[LDA] Fe (space group Im-3m), +1.6% biaxial strain in the (001) plane: calculated bandgap = 0.00 eV [observed: unstrained Fe (Im-3m): band gap = 0 eV (a metal, no gap)]
[GW (G0W0 from PBEsol)] BN2Sc (space group P3m1, trigonal): calculated bandgap = 3.19 eV